Q: What does PET-MAD-S 1.6 (machine-learned potential) give for ordered AlP₀.₇₅As₀.₂₅ [P-4m2, No. 115]?
A: The second-order elastic constant C44 is 60.03 GPa, the Poisson's ratio from the Hill-averaged bulk and shear moduli is 0.250, the empirically estimated Vickers hardness is 6.905 GPa, the longitudinal sound speed in the polycrystalline material is 7.111 km/s, the speed of sound (shear waves, polycrystal) is 4.106 km/s and the Debye temperature from elastic constants is 491.1 K.

Q: What does PET-OMat-S (machine-learned potential) give for TiTaNb₂N₄ [P4mm, No. 99]?
A: The second-order elastic constant C44 is 68.71 GPa, the Poisson's ratio from the Hill-averaged bulk and shear moduli is 0.321, the longitudinal sound speed in the polycrystalline material is 6.973 km/s, the speed of sound (shear waves, polycrystal) is 3.580 km/s and the Debye temperature from elastic constants is 542.1 K.

Q: What does PET-OMAD-S (machine-learned potential) give for ordered Ta₀.₅Nb₀.₅C [R-3m, No. 166]?
A: The second-order elastic constant C44 is 186.9 GPa, the Poisson's ratio from the Hill-averaged bulk and shear moduli is 0.287, the longitudinal sound speed in the polycrystalline material is 6.540 km/s, the speed of sound (shear waves, polycrystal) is 3.572 km/s and the Debye temperature from elastic constants is 533.5 K.

Task: estimate the PET-OMAD-S (machine-learned potential) result for cadmium metagermanate ilmenite [R-3, No. 148].
Answer: second-order elastic constant C44 32.56 GPa, Poisson's ratio from the Hill-averaged bulk and shear moduli 0.354, longitudinal sound speed in the polycrystalline material 5.861 km/s, speed of sound (shear waves, polycrystal) 2.786 km/s and Debye temperature from elastic constants 415.0 K
Measurements on CdGeO3 (phase not stated) find a longitudinal speed of sound of 4.78 km/s (polycrystal, complex structure, not garnet, bulk density 5.71 g/cm3) and a transverse speed of sound of 2.44 km/s (polycrystal, complex structure, not garnet, bulk density 5.71 g/cm3).

Task: estimate the PET-OMAD-S (machine-learned potential) result for lutetium oxide fluoride (LuOF) [R-3m, No. 166].
Answer: second-order elastic constant C44 82.00 GPa, Poisson's ratio from the Hill-averaged bulk and shear moduli 0.202, longitudinal sound speed in the polycrystalline material 5.375 km/s, speed of sound (shear waves, polycrystal) 3.283 km/s and Debye temperature from elastic constants 462.7 K

Q: What does PET-OMat-S (machine-learned potential) give for CaCP₂ [R-3m, No. 166]?
A: The second-order elastic constant C44 is 3.28 GPa, the Poisson's ratio from the Hill-averaged bulk and shear moduli is 0.403, the longitudinal sound speed in the polycrystalline material is 4.648 km/s, the speed of sound (shear waves, polycrystal) is 1.870 km/s and the Debye temperature from elastic constants is 209.0 K.

Task: estimate the rev-vdW-DF2 result for Pd₃Pb [Pm-3m, No. 221].
Answer: second-order elastic constant C44 56.74 GPa, Poisson's ratio from the Hill-averaged bulk and shear moduli 0.343, longitudinal sound speed in the polycrystalline material 3.907 km/s, speed of sound (shear waves, polycrystal) 1.910 km/s and Debye temperature from elastic constants 246.5 K

Task: estimate the PBEsol result for Ca3SbCl3 [Pm-3m].
Answer: second-order elastic constant C44 15.92 GPa, Poisson's ratio from the Hill-averaged bulk and shear moduli 0.237, longitudinal sound speed in the polycrystalline material 4.801 km/s, speed of sound (shear waves, polycrystal) 2.818 km/s and Debye temperature from elastic constants 302.1 K

Task: estimate the PET-OMAD-S (machine-learned potential) result for AlNi [R-3m, No. 166].
Answer: second-order elastic constant C44 57.10 GPa, Poisson's ratio from the Hill-averaged bulk and shear moduli 0.307, longitudinal sound speed in the polycrystalline material 6.123 km/s, speed of sound (shear waves, polycrystal) 3.233 km/s and Debye temperature from elastic constants 467.1 K
Measurements on AlNi (Pm-3m) find a Poisson's ratio of 0.31 (single crystal, aggregate average of measured single-crystal constants).

Q: What does MACE-MPA-0 (machine-learned potential) give for TiAg₃ [P4/mmm, No. 123]?
A: The second-order elastic constant C44 is 44.72 GPa, the Poisson's ratio from the Hill-averaged bulk and shear moduli is 0.371, the longitudinal sound speed in the polycrystalline material is 3.783 km/s, the speed of sound (shear waves, polycrystal) is 1.714 km/s and the Debye temperature from elastic constants is 220.6 K.

Task: estimate the PBEsol result for thallium bismuth diselenide (TlBiSe₂) [R-3m, No. 166].
Answer: second-order elastic constant C44 32.32 GPa, Poisson's ratio from the Hill-averaged bulk and shear moduli 0.272, longitudinal sound speed in the polycrystalline material 2.975 km/s, speed of sound (shear waves, polycrystal) 1.665 km/s and Debye temperature from elastic constants 180.0 K

Task: estimate the r²SCAN result for ordered RuGe₀.₅Si₀.₅ [P4/mmm, No. 123].
Answer: second-order elastic constant C44 70.87 GPa, free-carrier plasma energy averaged over all directions 5.882 eV, in-plane Drude plasma frequency 6.182 eV, unscreened plasma frequency along c 5.231 eV, directionally averaged resistivity–mean free path product 16.01 10⁻¹⁶ Ω m² and (ρλ)_ab 14.71 10⁻¹⁶ Ω m²

Q: What does MACE-MPA-0 (machine-learned potential) give for hexagonal close-packed osmium?
A: The second-order elastic constant C44 is 260.5 GPa, the Poisson's ratio from the Hill-averaged bulk and shear moduli is 0.221, the longitudinal sound speed in the polycrystalline material is 6.103 km/s, the speed of sound (shear waves, polycrystal) is 3.651 km/s and the Debye temperature from elastic constants is 496.3 K.
As measured, Os (P63/mmc) has a C44 of 259.2 GPa (single crystal, 300 K), a Poisson's ratio of 0.253 (A3 (hcp)), a longitudinal speed of sound of 5750 m/s (polycrystal, 293 K), a transverse speed of sound of 3340 m/s (hcp) and a Debye temperature of 500 K (low-temperature value).

Q: What does PET-OMAD-S (machine-learned potential) give for Sc2InAlN4 [R-3m]?
A: The second-order elastic constant C44 is 96.58 GPa, the Poisson's ratio from the Hill-averaged bulk and shear moduli is 0.261, the longitudinal sound speed in the polycrystalline material is 8.056 km/s, the speed of sound (shear waves, polycrystal) is 4.578 km/s and the Debye temperature from elastic constants is 685.7 K.

Q: What does MACE-MPA-0 (machine-learned potential) give for RuMoCSi [P3m1]?
A: The second-order elastic constant C44 is 66.80 GPa, the Poisson's ratio from the Hill-averaged bulk and shear moduli is 0.326, the longitudinal sound speed in the polycrystalline material is 6.294 km/s, the speed of sound (shear waves, polycrystal) is 3.199 km/s and the Debye temperature from elastic constants is 467.3 K.

Task: estimate the MACE-MPA-0 (machine-learned potential) result for ZrNbN [P3m1, No. 156].
Answer: second-order elastic constant C44 38.18 GPa, Poisson's ratio from the Hill-averaged bulk and shear moduli 0.342, longitudinal sound speed in the polycrystalline material 5.882 km/s, speed of sound (shear waves, polycrystal) 2.881 km/s and Debye temperature from elastic constants 392.7 K

Q: What does PBEsol give for YCu [Pm-3m]?
A: The second-order elastic constant C44 is 40.40 GPa, the Poisson's ratio from the Hill-averaged bulk and shear moduli is 0.290, the longitudinal sound speed in the polycrystalline material is 4.506 km/s, the speed of sound (shear waves, polycrystal) is 2.449 km/s and the Debye temperature from elastic constants is 299.4 K.
Experimentally, it has a C44 of 31.9 GPa and a Poisson's ratio of 0.3 (from measured elastic constants). Experimentally, YCu (Pnma) has a Debye temperature of 260 K (calorimetric, calorimetry 2-80 K).

Q: What does PET-OMat-S (machine-learned potential) give for W₅Ti₃ [R32, No. 155]?
A: The second-order elastic constant C44 is 73.76 GPa, the Poisson's ratio from the Hill-averaged bulk and shear moduli is 0.363, the longitudinal sound speed in the polycrystalline material is 4.724 km/s, the speed of sound (shear waves, polycrystal) is 2.190 km/s and the Debye temperature from elastic constants is 289.3 K.

Task: estimate the PBEsol result for GaAl₂PSb₂ [P3m1, No. 156].
Answer: second-order elastic constant C44 29.47 GPa, Poisson's ratio from the Hill-averaged bulk and shear moduli 0.268, empirically estimated Vickers hardness 5.018 GPa, longitudinal sound speed in the polycrystalline material 4.967 km/s, speed of sound (shear waves, polycrystal) 2.796 km/s and Debye temperature from elastic constants 312.9 K

Task: estimate the GFN1-xTB (tight binding) result for SnSi₅ [I-4m2, No. 119].
Answer: second-order elastic constant C44 41.90 GPa, Poisson's ratio from the Hill-averaged bulk and shear moduli 0.306, empirically estimated Vickers hardness 5.448 GPa, longitudinal sound speed in the polycrystalline material 6.490 km/s, speed of sound (shear waves, polycrystal) 3.431 km/s and Debye temperature from elastic constants 399.2 K

Task: estimate the PET-OMAD-S (machine-learned potential) result for defect chalcopyrite HgGa2Te4 [I-4].
Answer: second-order elastic constant C44 25.44 GPa, Poisson's ratio from the Hill-averaged bulk and shear moduli 0.251, longitudinal sound speed in the polycrystalline material 2.833 km/s, speed of sound (shear waves, polycrystal) 1.633 km/s and Debye temperature from elastic constants 171.3 K

Q: What does PET-OMAD-S (machine-learned potential) give for NbRuNiSi₂ [I-4m2, No. 119]?
A: The second-order elastic constant C44 is 63.56 GPa, the Poisson's ratio from the Hill-averaged bulk and shear moduli is 0.345, the longitudinal sound speed in the polycrystalline material is 6.292 km/s, the speed of sound (shear waves, polycrystal) is 3.062 km/s and the Debye temperature from elastic constants is 428.6 K.

Q: What does PET-OMAD-S (machine-learned potential) give for BaGaSnH [P3m1, No. 156]?
A: The second-order elastic constant C44 is 30.53 GPa, the Poisson's ratio from the Hill-averaged bulk and shear moduli is 0.229, the longitudinal sound speed in the polycrystalline material is 3.565 km/s, the speed of sound (shear waves, polycrystal) is 2.113 km/s and the Debye temperature from elastic constants is 244.4 K.

Task: estimate the PET-OMat-S (machine-learned potential) result for TiAgAl2 [I-4m2].
Answer: second-order elastic constant C44 40.19 GPa, Poisson's ratio from the Hill-averaged bulk and shear moduli 0.334, longitudinal sound speed in the polycrystalline material 5.340 km/s, speed of sound (shear waves, polycrystal) 2.669 km/s and Debye temperature from elastic constants 350.4 K